According to PET-OMat-S (machine-learned potential), Au6CSi2 [P-62m, No. 189] (pressure: 4 GPa) has a mean atomic volume of 16 Å3/atom.

At the EAM (force field) level, PtAgCuAl [Pmmm, No. 47] (+0.8% uniaxial strain parallel to [010]) (remark: doubtful: it relaxed to a cell whose proportions differ from the given one's by over 8%) shows a mean atomic volume of 15 Å3/atom.

According to PBE+U, K3Eu2AuAs2 [P63/mmc] has a mean atomic volume of 34 Å3/atom.

According to rev-vdW-DF2, lead dibromide (PbBr2) [Pnma, No. 62] (-1% uniaxial strain parallel to [100]) has a mean atomic volume of 36 Å3/atom.

At the MACE-MPA-0+D3(BJ) (machine-learned potential) level, HfO2 [P42/nmc] (at 5 GPa) shows a mean atomic volume of 11 Å3/atom. In experiments on HfO2 (P21/c) at ambient pressure, the volume is 11.53 Å³/atom (diffraction).

According to PET-OMat-S (machine-learned potential), Eu2HgIn [Fm-3m] has a mean atomic volume of 31 Å3/atom.

According to PBE+D3(BJ), WSSe [P-6m2, No. 187] has a mean atomic volume of 19 Å3/atom.

At the r2SCAN meta-GGA level, Ti3MoAl8 [Imm2, No. 44] (biaxially strained by -3% in the (001) plane) shows a mean atomic volume of 15 Å3/atom.

According to GGA-PBE, Rb2FCl [Pma2, No. 28] (-1% uniaxial strain parallel to [100]) has a mean atomic volume of 33 Å3/atom.

According to PBE+D3, Ag2H [P-3m1, No. 164] has a mean atomic volume of 12 Å3/atom.

According to GGA-PBE, Zr2Ni2ZnGe [Amm2, No. 38] (+2% uniaxial strain parallel to [010]) has a mean atomic volume of 16 Å3/atom.

At the PET-OMat-S (machine-learned potential) level, Al2GeSiO7 [Cm, No. 8] (biaxially strained by -2.25% in the (001) plane) shows a mean atomic volume of 10 Å3/atom.

According to GGA-PBEsol, TiSi2O6 [C2] (+1% biaxial strain in the (100) plane) has a mean atomic volume of 15 Å3/atom.

At the SevenNet-0 (machine-learned potential) level, Hf3Pd2Si3 [Cmcm, No. 63] shows a mean atomic volume of 17 Å3/atom.

At the PET-MAD-S 1.6 (machine-learned potential) level, Sc2Hg3Sb4 [P-43m] (at 1 GPa) shows a mean atomic volume of 32 Å3/atom.

According to rev-vdW-DF2, AgCu2Al [F-43m, No. 216] has a mean atomic volume of 14 Å3/atom.

At the EAM (force field) level, Fe2Pt3Ni3 [Cmmm, No. 65] (pressure: 20 GPa) shows a mean atomic volume of 11 Å3/atom.

According to DFT-LDA, Hf2Sn2PtTe10 [P3m1, No. 156] has a mean atomic volume of 28 Å3/atom.

According to PET-OMat-S (machine-learned potential), Al3Cu [I4/mmm, No. 139] has a mean atomic volume of 15 Å3/atom.

According to vdW-DF-cx, Sc2InGaSe6 [R3] has a mean atomic volume of 24 Å3/atom.

At the GGA-PBE level, rock-salt scandium mononitride shows a mean atomic volume of 12 Å3/atom. In experiments on it, the volume is 11.39 Å³/atom (diffraction).

At the rev-vdW-DF2 level, MgGe2SnTe5 [P3m1, No. 156] shows a mean atomic volume of 28 Å3/atom.

According to GGA-PBE, Ta3RuCo2Si3 [Pmma, No. 51] has a mean atomic volume of 14 Å3/atom.

At the MEAM (force field) level, Mg7Li [P-6m2, No. 187] shows a mean atomic volume of 23 Å3/atom.